First-principles data

Within r2SCAN meta-GGA, PdPb2 (space group I4/mcm) is found to have a lattice parameter a of 6.935 angstrom and a c of 5.903 angstrom. In the lab, it shows a = 6.863, c = 5.84 Å (powder XRD).
Within PBE+U, KV4O10 (space group Cmcm) is found to have a lattice parameter a of 3.662 angstrom, a lattice constant b of 11.560 angstrom and a c of 19.906 angstrom. Measurements on KV4O10 (Cmcm) find a = 3.678, b = 11.612, c = 18.633 Å (diffraction, on the paper's own axes).
delta-AuSn was studied in SCAN, where its lattice parameter a equals 4.308 angstrom and its c equals 5.543 angstrom. Experiment gives it a = 4.323, c = 5.517 Å (δ).
Within PBE+D3, Tl2CeP2S7 (space group P2_1/c) (remark: D3 may have made this false) is found to have a lattice parameter a of 9.342 angstrom, a lattice constant b of 6.707 angstrom, a c of 20.319 angstrom and a ∠(a, c) of 108.45 °.